Computed values

vdW-DF3-opt2 predicts that alpha-Ta5Si3 in I4/mcm has a lattice parameter a of 6.529 Å and a c of 11.869 Å. When it is measured, a = 9.88 Å (T1, tetragonal). AM05 gives WCl4 in C2/m a lattice parameter a of 17.699 Å, a b-axis lattice constant of 6.436 Å, a c of 11.463 Å and a β angle of 130.45 deg. In experiments on WCl4 (C2/m), a = 11.782, b = 6.475, c = 8.062 Å (single crystal, single-crystal X-ray diffraction, on the paper's own axes).